spinel V2FeO4; r²SCAN+D4; ΔEf: -2.36 eV/atom
zircon VDyO4; optB88-vdW; lattice parameter a: 7.153 Å; unit cell dimension c: 6.304 Å; vs experimental value: a = 7.148, c = 6.308 Å (powder)
WNiO4 (space group P2/c, No. 13); r²SCAN+D4; average volume per atom: 10.5 Å³/atom; vs experimental value: volume 10.65 Å³/atom (diffraction)
Heusler AlZrPd2 (space group Fm-3m, No. 225); BEEF-vdW, with its ensemble's spread; ΔEf: -0.77 eV/atom
OsNaO3 (space group Pnma, No. 62); MS2; average volume per atom: 10.8 Å³/atom
Bi4GeTe7 (space group P-3m1, No. 164); HSEsol; lattice parameter a: 4.318 Å; unit cell dimension c: 24.167 Å; vs experimental value: a = 4.36 Å (GeSb4Te7 type, trigonal)
orthoferrite YbFeO3 (space group Pnma); HSE06; ΔEf: -2.58 eV/atom
2H-MoSe2 (space group P63/mmc), on the r2SCAN+rVV10 structure; G₀W₀@r²SCAN; calculated smallest valence-to-conduction band separation at the same k-point: 1.80 eV; vs experimental value: smallest direct gap 1.69 eV (2H, single crystal, 77 K, A exciton series limit, E perpendicular to c, exciton absorption series)
SnGaKSe4 (space group I222, No. 23), on the r2SCAN+rVV10 structure; DD-r²SCANH with spin-orbit coupling; calculated smallest valence-to-conduction band separation at the same k-point: 3.21 eV; vs experimental value: SnGaKSe4 (γ, cubic, Pa-3): band gap 2.1 eV
tetragonal InTlSe2; revPBE+D3; ΔEf: -0.52 eV/atom
AlTi2C MAX phase; vdW-DF2; lattice parameter a: 3.118 Å; unit cell dimension c: 13.810 Å; vs experimental value: a = 3.04, c = 13.6 Å (MAX phase)
tetragonal FeSe; MS2; lattice parameter a: 3.832 Å; unit cell dimension c: 5.868 Å; vs experimental value: a = 3.784, c = 5.502 Å (tetragonal PbO-type)
pyrite-type PtSb2 (space group Pa-3, No. 205); r²SCAN+D4; elastic tensor component C33: 252 GPa; elastic tensor component C44: 59.0 GPa; elastic tensor component C66: 59.0 GPa; vs experimental value: C44 59 GPa (pyrite, single crystal, 298 K, ultrasonic pulse-echo)
Bi4O3(BO3)2 (space group P21/c); PBE; calculated electronic band gap: 2.87 eV; vs experimental value: band gap 3.02 eV
BaGa4Se7 (space group Pc); vdW-DF-cx; calculated electronic band gap: 1.54 eV; vs experimental value: band gap 2.64 eV
C15 Cr2Zr (space group Fd-3m, No. 227); optB88-vdW; average volume per atom: 15.0 Å³/atom; vs experimental value: volume 15.65 Å³/atom (diffraction)